Computed values

SOGGA predicts that MgCdO₂ in #160 (at a pressure of 8 GPa) has an average volume per atom of 13.0 Å³ per atom.
DFT-PBEsol gives A15 V₃As in #223 an average volume per atom of 12.7 Å³ per atom.
MS-PBEl predicts that CsRbMg₂P₂ in #99 has an average volume per atom of 29.8 Å³ per atom.
r²SCAN+D3(BJ) predicts that AlPSiS in #156 has an average volume per atom of 21.2 Å³ per atom.
DFT-r2SCAN gives L12 PtFe₃ in #221 an average volume per atom of 13.1 Å³ per atom. As measured, it has a volume of 12.97 Å³/atom (diffraction).
DFT-r2SCAN predicts that scheelite ScVO₄ (-0.75% (001) biaxial strain) has an average volume per atom of 10.3 Å³ per atom. Measurements on unstrained ScVO4 (I41/amd) find a volume of 11.72 Å³/atom (diffraction).
DFT-r2SCAN gives Li2Mg2TlGaO6 in C2 (+1.5% biaxial strain in the (001) plane) an average volume per atom of 10.1 Å³ per atom.
PET-MAD-S 1.6 (machine-learned potential) gives SrTe in P63/mmc an average volume per atom of 38.0 Å³ per atom.
PET-OMat-S (machine-learned potential) predicts that CsRbHCl in R3m has an average volume per atom of 36.0 Å³ per atom.
DFT-HSE06 predicts that Ba2Al7Sn in P-4m2 has an average volume per atom of 24.4 Å³ per atom.
DFT (LDA) gives scheelite-type BaWO4 in I41/a an average volume per atom of 15.8 Å³ per atom.
SCAN gives Pt3Al in Fm-3m an average volume per atom of 14.8 Å³ per atom.
MACE-MPA-0 (machine-learned potential) predicts that SrIrSi in P4/nmm (remark: doubtful: it relaxed to a cell whose proportions differ from the given one's by over 8%) has an average volume per atom of 23.4 Å³ per atom.
DFT-HSE06 predicts that Na2Ga2OSe3 in C2 has an average volume per atom of 22.6 Å³ per atom.
DFT-PBEsol predicts that CaLa₂Zn in #123 has an average volume per atom of 31.4 Å³ per atom.
MACE-MPA-0 (machine-learned potential) gives SrLaCu in #63 (remark: doubtful: it relaxed to a cell whose proportions differ from the given one's by over 8%) an average volume per atom of 34.3 Å³ per atom.
DFT-HSE06 predicts that HfZr₃Zn₂ in #99 has an average volume per atom of 20.4 Å³ per atom.
MS2 predicts that Sr4Ag in Pm-3m has an average volume per atom of 49.4 Å³ per atom.
rev-vdW-DF2 predicts that FePd₂Cu in #123 (-1.5% uniaxial deformation along [001]) has an average volume per atom of 13.5 Å³ per atom.
optB88-vdW predicts that ScTiMo₄ in #216 has an average volume per atom of 17.4 Å³ per atom.
DFT-HSE06 gives Ta₄MoC₄ in #87 an average volume per atom of 11.8 Å³ per atom.
DFT (LDA) gives YScCu₂Ga₂ in #164 (at a pressure of 9 GPa) an average volume per atom of 15.6 Å³ per atom.
r²SCAN+D4 gives Cd₃N₂ in #12 an average volume per atom of 15.0 Å³ per atom.
DFT-PBEsol predicts that RaInO₆I in #149 has an average volume per atom of 16.7 Å³ per atom.